DFT results

AlP in C2/m / GFN1-xTB (tight binding) / volume: 22.8 Å³/atom
Th₃Si₂ in P4/mbm, #127 / PBEsol / volume: 24.7 Å³/atom [experiment: volume 25.50 Å³/atom (diffraction)]
ordered W₀.₇₅Mo₀.₂₅ in Cmmm, #65 / PET-MAD-S 1.6 (machine-learned potential) / volume: 15.9 Å³/atom
ordered InAs₀.₇₅Sb₀.₂₅ in I4̄2m, #121 / PBE+D3(BJ) / volume: 30.4 Å³/atom
Cd4ZnTe5 in R3m / bond-order (force field) / volume: 32.7 Å³/atom
ordered MoS₀.₅Se₁.₅ in P2/m, #10 / PET-OMat-S+D3(BJ) (machine-learned potential) / volume: 19.2 Å³/atom
TaAgS₃ in Pnma, #62 / PBEsol / volume: 21.5 Å³/atom [experiment: TaAgS3 (Cmc21): volume 18.39 Å³/atom (diffraction)]
TiHfN in Cmmm, #65 / PET-MAD-S 1.6 (machine-learned potential) / volume: 13.8 Å³/atom
zinc blende CdTe in F4̄3m, #216 / MACE-MPA-0+D3(BJ) (machine-learned potential) / volume: 35.1 Å³/atom [experiment: volume 34.01 Å³/atom (diffraction)]
AgSe in F4̄3m, #216 / PBEsol / volume: 24.9 Å³/atom
Hg₃Ru₉BC₂ in P3̄m1, #164 / SevenNet-0 (machine-learned potential) / volume: 14.3 Å³/atom
GaIn₂Al₃P₃As₃ in Cm, #8 / PBEsol / volume: 23.1 Å³/atom
B2 ScAg in Pm3̄m, #221 / PET-MAD-S 1.6 (machine-learned potential) / volume: 20.0 Å³/atom [experiment: volume 19.86 Å³/atom (diffraction)]
Li2PbO3 in C2/c / AM05 / volume: 10.8 Å³/atom
PdNiSi2 in Pmc21 / MACE-MPA-0 (machine-learned potential) / volume: 13.4 Å³/atom
Cu₅Mn in P2/m, #10 / PBE / volume: 12.4 Å³/atom
CuPt-ordered Ga₀.₅Al₀.₅As in R3m, #160 / PBEsol / volume: 22.8 Å³/atom
AlN in P-6m2 / r2SCAN+rVV10 / volume: 11.9 Å³/atom [experiment: AlN (P63mc): volume 10.43 Å³/atom (diffraction)]
Li3In in Fm-3m / SevenNet-l3i5 (machine-learned potential) / volume: 18.3 Å³/atom
Hg3Zn3Te4Se2 in Cm / Stillinger-Weber (force field) / volume: 28.9 Å³/atom
Cu₂SrO₂ in I4₁/amd, #141 / SevenNet-l3i5 (machine-learned potential) / volume: 15.0 Å³/atom
BN in P6̄m2, #187 / rev-vdW-DF2 / volume: 8.8 Å³/atom [experiment: BN (F-43m): volume 5.91 Å³/atom (diffraction)]
Hf₅N₅SO in Cm, #8 / r²SCAN / volume: 12.9 Å³/atom
rhombohedral GeSe in R3m, #160 / rev-vdW-DF2 / volume: 23.1 Å³/atom [experiment: GeSe (Pnma): volume 22.91 Å³/atom (diffraction)]